{"compound": "monoclinic GaAl₇N₄P₄", "space_group": "Cm", "system": "neutral N vacancy (site 1 of 4), 48-atom cell", "method": "HSE06", "remark": "doubtful: the moment doesn't fit the electron count, so bands are partly filled on this k-mesh", "computed maximum bandgap in the neighbourhood of the Fermi energy [eV]": 0.227, "computed energy of the lowest unoccupied state relative to the highest occupied state [eV]": 0.000, "net spin magnetization integrated over the cell [Bohr magnetons]": 2, "largest local spin magnetic moment μ_spin [Bohr magnetons]": 0.077}
{"compound": "Mg2SiO4", "space_group": "Cmc21", "measured": "Mg2SiO4 (forsterite, Pnma): band gap = 8.7 eV (300 K, normal-incidence specular reflectance)", "method": "r²SCANh", "computed maximum bandgap in the neighbourhood of the Fermi energy [eV]": 6.674, "computed energy of the lowest unoccupied state relative to the highest occupied state [eV]": 6.674}
{"compound": "monoclinic KTeOF₃", "space_group": "P2₁", "method": "LDA", "computed maximum bandgap in the neighbourhood of the Fermi energy [eV]": 4.253, "computed energy of the lowest unoccupied state relative to the highest occupied state [eV]": 4.253}
{"compound": "alpha-TeVO₄", "system": "In on the vanadium site, 1 in 8", "method": "HSE06", "computed maximum bandgap in the neighbourhood of the Fermi energy [eV]": 2.653, "computed energy of the lowest unoccupied state relative to the highest occupied state [eV]": 2.653, "net spin magnetization integrated over the cell [Bohr magnetons]": 6, "largest local spin magnetic moment μ_spin [Bohr magnetons]": 0.809}
{"compound": "rhombohedral Mg₂In₃GaO₈", "space_group": "R3̄m", "system": "neutral Mg on the In site, 56-atom cell", "method": "HSE06", "computed maximum bandgap in the neighbourhood of the Fermi energy [eV]": 3.374, "computed energy of the lowest unoccupied state relative to the highest occupied state [eV]": 0.054, "net spin magnetization integrated over the cell [Bohr magnetons]": 1, "largest local spin magnetic moment μ_spin [Bohr magnetons]": 0.117}
{"compound": "monoclinic CuFeI₄", "space_group": "C2", "system": "Cd on the Fe site, 1 in 6", "method": "PBEsol", "remark": "doubtful: the moment doesn't fit the electron count, so bands are partly filled on this k-mesh", "computed maximum bandgap in the neighbourhood of the Fermi energy [eV]": 0.306, "computed energy of the lowest unoccupied state relative to the highest occupied state [eV]": 0.000}
{"compound": "rhombohedral IrTe₆Br₃", "space_group": "R3̄c", "system": "Pd on the Ir site, 1 in 4", "method": "LAK", "computed maximum bandgap in the neighbourhood of the Fermi energy [eV]": 1.117, "computed energy of the lowest unoccupied state relative to the highest occupied state [eV]": 0.000}
{"compound": "monoclinic ordered Ru₂Ge₁.₅Si₁.₅", "space_group": "C2", "method": "DD-r²SCANH", "computed maximum bandgap in the neighbourhood of the Fermi energy [eV]": 0.631, "computed energy of the lowest unoccupied state relative to the highest occupied state [eV]": 0.631}
{"compound": "tetragonal U₂SiGeO₈", "space_group": "I4̄", "system": "N on the O site (next to 1 Ge), 12.5% N", "method": "PBEsol", "computed maximum bandgap in the neighbourhood of the Fermi energy [eV]": 1.694, "computed energy of the lowest unoccupied state relative to the highest occupied state [eV]": 0.000}
{"compound": "monoclinic Pd₃Zn₂O₈", "space_group": "C2/m", "system": "neutral native Pd interstitial, 26-atom cell", "method": "HSE06", "computed maximum bandgap in the neighbourhood of the Fermi energy [eV]": 0.961, "computed energy of the lowest unoccupied state relative to the highest occupied state [eV]": 0.000}
{"compound": "α-GeTe", "system": "Ti on the Ge site, 1 in 16", "measured": "undoped GeTe (R3m): optical gap = 0.8 eV (crystalline, approximate absorption edge, probably Burstein-shifted above the true gap)", "method": "TM", "remark": "doubtful", "computed maximum bandgap in the neighbourhood of the Fermi energy [eV]": 0.266}
{"compound": "Sc4N2Se3", "space_group": "C2/m", "system": "As substituting for N, 1 in 6", "method": "HISS", "computed maximum bandgap in the neighbourhood of the Fermi energy [eV]": 1.979, "computed energy of the lowest unoccupied state relative to the highest occupied state [eV]": 1.979}
{"compound": "triclinic MgBi₄O₈", "space_group": "P1", "system": "Sn on the Bi site (site 3 of 4), 1 in 8", "method": "HSE06", "computed maximum bandgap in the neighbourhood of the Fermi energy [eV]": 1.201, "computed energy of the lowest unoccupied state relative to the highest occupied state [eV]": 0.000}
{"compound": "orthorhombic YSc₂InN₄", "space_group": "Cmmm", "system": "neutral In on the Sc site, 32-atom cell", "method": "r²SCAN+rVV10", "computed maximum bandgap in the neighbourhood of the Fermi energy [eV]": 1.256, "computed energy of the lowest unoccupied state relative to the highest occupied state [eV]": 1.256}
{"compound": "LT-TiPtGe", "method": "LDA", "computed maximum bandgap in the neighbourhood of the Fermi energy [eV]": 0.895, "computed energy of the lowest unoccupied state relative to the highest occupied state [eV]": 0.895}
{"compound": "rhombohedral CaAl₂B₂O₇", "space_group": "R32", "system": "In on the Al site, 1 in 8", "method": "HSE06", "computed maximum bandgap in the neighbourhood of the Fermi energy [eV]": 5.998, "computed energy of the lowest unoccupied state relative to the highest occupied state [eV]": 5.998}
{"compound": "rhombohedral Sc₂GaAl₂N₅", "space_group": "R3̄m", "method": "HSE06", "computed maximum bandgap in the neighbourhood of the Fermi energy [eV]": 2.361, "computed energy of the lowest unoccupied state relative to the highest occupied state [eV]": 2.361}
{"compound": "orthorhombic CaPdO₃", "space_group": "Cmcm", "system": "neutral Pd on the Ca site, 30-atom cell", "method": "GW (G0W0 from r²SCAN)", "computed maximum bandgap in the neighbourhood of the Fermi energy [eV]": 1.206, "computed energy of the lowest unoccupied state relative to the highest occupied state [eV]": 1.206}
{"compound": "Ga4TeSeS2", "system": "As substituting for Se in a sheet, 1 in 4", "method": "HSEsol", "computed maximum bandgap in the neighbourhood of the Fermi energy [eV]": 1.392, "computed energy of the lowest unoccupied state relative to the highest occupied state [eV]": 0.745, "net spin magnetization integrated over the cell [Bohr magnetons]": 1, "largest local spin magnetic moment μ_spin [Bohr magnetons]": 0.303}
{"compound": "MgMnC2O6", "space_group": "R-3", "system": "Fe substituting for Mn, 1 in 4", "method": "DSH", "remark": "doubtful", "computed maximum bandgap in the neighbourhood of the Fermi energy [eV]": 7.547}
{"compound": "monoclinic InNbO₄", "system": "Ga on the Nb site, 1 in 4", "method": "DD-RSH-CAM", "remark": "doubtful", "computed maximum bandgap in the neighbourhood of the Fermi energy [eV]": 4.125}
{"compound": "triclinic In₂Al₃PAs₄", "space_group": "P1", "method": "PBEsol", "computed maximum bandgap in the neighbourhood of the Fermi energy [eV]": 0.972, "computed energy of the lowest unoccupied state relative to the highest occupied state [eV]": 0.972}
{"compound": "normal spinel MgAl₂O₄", "system": "In on the Al site, 1 in 16", "method": "HSE06", "computed maximum bandgap in the neighbourhood of the Fermi energy [eV]": 6.490, "computed energy of the lowest unoccupied state relative to the highest occupied state [eV]": 6.490}
{"compound": "rhombohedral BaB₂HfO₆", "space_group": "R3̄", "method": "HSE06", "computed maximum bandgap in the neighbourhood of the Fermi energy [eV]": 6.555, "computed energy of the lowest unoccupied state relative to the highest occupied state [eV]": 6.555}
{"compound": "CuCNS", "space_group": "P63mc", "system": "Br substituting for N, 1 in 8", "measured": "undoped CuCNS (P63mc): band gap = 3.6 eV", "method": "HSE06", "computed maximum bandgap in the neighbourhood of the Fermi energy [eV]": 1.984, "computed energy of the lowest unoccupied state relative to the highest occupied state [eV]": 1.984}
{"compound": "orthorhombic MgSiN₂", "system": "Mn on the Si site, 1 in 8", "measured": "undoped MgSiN2 (wurtzite-type superstructure, orthorhombic, Pna21): band gap = 5.6 eV (powder, X-ray absorption and emission spectroscopy)", "method": "HSE06", "computed maximum bandgap in the neighbourhood of the Fermi energy [eV]": 2.028, "computed energy of the lowest unoccupied state relative to the highest occupied state [eV]": 2.028, "net spin magnetization integrated over the cell [Bohr magnetons]": 3, "largest local spin magnetic moment μ_spin [Bohr magnetons]": 2.650}
{"compound": "monoclinic BiS₂", "space_group": "C2/m", "system": "Te on the S site (site 4 of 4), 1 in 24", "measured": "BiS2 (monoclinic high-pressure phase, C2/m): band gap = 1.1 eV (powder, UV-Vis-NIR spectroscopy)", "method": "HSE06+D3(BJ)", "computed maximum bandgap in the neighbourhood of the Fermi energy [eV]": 1.718, "computed energy of the lowest unoccupied state relative to the highest occupied state [eV]": 1.718}
{"compound": "Ti3GeO8", "space_group": "P2", "system": "neutral Ge-on-Ti antisite (site 1 of 3), 24-atom cell", "method": "vdW-DF3-opt2", "computed maximum bandgap in the neighbourhood of the Fermi energy [eV]": 2.298, "computed energy of the lowest unoccupied state relative to the highest occupied state [eV]": 2.298}
{"compound": "monoclinic LiBi₄Nb₃O₁₄", "space_group": "C2/c", "system": "neutral O vacancy (site 3 of 7), 44-atom cell", "measured": "undoped LiBi4Nb3O14 (C2/c): band gap = 3.0 eV (UV-visible spectra)", "method": "GW (G0W0 from r²SCAN)", "remark": "doubtful", "computed maximum bandgap in the neighbourhood of the Fermi energy [eV]": 2.194}
{"compound": "triclinic ScSeS", "space_group": "P1̄", "system": "neutral Se vacancy, 36-atom cell", "method": "HSE06", "computed maximum bandgap in the neighbourhood of the Fermi energy [eV]": 1.872, "computed energy of the lowest unoccupied state relative to the highest occupied state [eV]": 1.872}
{"compound": "Sn4GeSe10", "space_group": "P-3m1", "system": "neutral Se vacancy (site 5 of 5), 45-atom cell", "method": "HISS", "computed maximum bandgap in the neighbourhood of the Fermi energy [eV]": 0.540, "computed energy of the lowest unoccupied state relative to the highest occupied state [eV]": 0.540}
{"compound": "KNbO3", "space_group": "P4mm", "method": "LDA", "computed maximum bandgap in the neighbourhood of the Fermi energy [eV]": 1.475, "computed energy of the lowest unoccupied state relative to the highest occupied state [eV]": 1.475}